Simulation summary

According to HSE06@PBE, WMo3S8 (Pmm2) (-2% biaxial strain in the (010) plane) has a calculated minimum direct band gap of 1.778 eV.
At the DFT-r2SCAN level, rhombohedral CdZnSn2O6 (R3, No. 146) shows a calculated minimum direct band gap of 1.727 eV.
According to DFT (LDA), rhombohedral Ge5Si3 (R3m, No. 160) (+1.5% strain applied along the [0001] axis) has a calculated minimum direct band gap of 0.711 eV.
According to DFT-PBEsol, a sheet of molybdenum diselenide has a calculated minimum direct band gap of 1.595 eV.
According to HSE06@PBE, AlGa2N3 (Cmc21) (+1.2% uniaxial strain along [010]) has a calculated minimum direct band gap of 3.940 eV. Experiment gives AlGa2N3 (alloy, P63mc) a band gap of 4.09 eV (film, photoluminescence peak).
At the DFT (LDA) level, tetragonal Ga3PAs2 (I-4m2, No. 119) shows a calculated minimum direct band gap of 0.825 eV.
At the HSE06@PBE level, YBiIn2O6 (P-3m1) (+3% biaxial strain in the (0001) plane) shows a calculated minimum direct band gap of 3.760 eV.
At the GFN1-xTB (tight binding) level, orthorhombic GeSi9 (Imm2, No. 44) shows a calculated minimum direct band gap of 0.633 eV.
According to GW (G0W0 from LDA), CsRbCl2 (P4/mmm) has a calculated minimum direct band gap of 7.423 eV.
According to revPBE, hexagonal Y2InGaO6 (P-6m2, No. 187) (at p = 1.5 GPa) has a calculated minimum direct band gap of 2.497 eV.
At the TPSS level, a sheet of InGaS2 shows a calculated minimum direct band gap of 2.130 eV.
According to DFT-HSE06, hexagonal GeSi2C3 (P6_3mc, No. 186) has a calculated minimum direct band gap of 4.250 eV.
At the r²SCAN+rVV10 level, CuGaSSe (Cc) (+1.5% biaxial strain in the (001) plane) shows a calculated minimum direct band gap of 0.613 eV. In the lab, unstrained CuGaSSe (I-42d) shows an optical gap of 1.92 eV (temperature not clearly stated, probably 77 K, absorption).
At the DFT-r2SCAN level, tetragonal Al2BiSe4 (P4/nnc, No. 126) (at the lattice parameters of Ga2BiSe4) shows a calculated minimum direct band gap of 2.698 eV.
According to HSE06@PBE, orthorhombic Cd2HgS3 (Imm2, No. 44) (-0.75% (001) biaxial strain) has a calculated minimum direct band gap of 1.446 eV.
At the DFT-PBEsol level, rhombohedral GaAl2InO6 (R3, No. 146) (+2.25% [1-100]/[0001] shear strain) shows a calculated minimum direct band gap of 3.330 eV.
According to revPBE+D3(BJ), tetragonal Ga4NP3 (P-4m2, No. 115) (+4.5% [100]/[001] shear strain) has a calculated minimum direct band gap of 0.553 eV.
According to DFT-r2SCAN, PbCdSSe (P3m1) (-1% uniaxial strain along [11-20]) has a calculated minimum direct band gap of 1.249 eV.
At the PBE+D3(BJ) level, CdI2-type hafnium diselenide (+2.4% [11-20]/[0001] shear strain) shows a calculated minimum direct band gap of 1.335 eV. In experiments on unstrained HfSe2 (1T, P-3m1), the smallest direct gap is 2.02 eV (reflectivity).
According to HSE03, orthorhombic PbGe2SiO8 (Cmm2, No. 35) has a calculated minimum direct band gap of 2.303 eV.
According to mBJ, tetragonal aluminum tantalate (P-4m2, No. 115) has a calculated minimum direct band gap of 4.382 eV.
At the HSE06@PBE level, orthorhombic MgCdZn2S4 (Amm2, No. 38) (+2.4% (010) biaxial strain) shows a calculated minimum direct band gap of 2.743 eV.
According to DFT-PBEsol, orthorhombic Ca2ZnF6 (Immm, No. 71) has a calculated minimum direct band gap of 5.298 eV.
At the GW (G0W0 from PBEsol) level, rhombohedral MgZn2O3 (R3, No. 146) shows a calculated minimum direct band gap of 2.932 eV. When MgZn2O3 (alloy, P63mc) is measured, the band gap is 3.99 eV (film, optical transmission).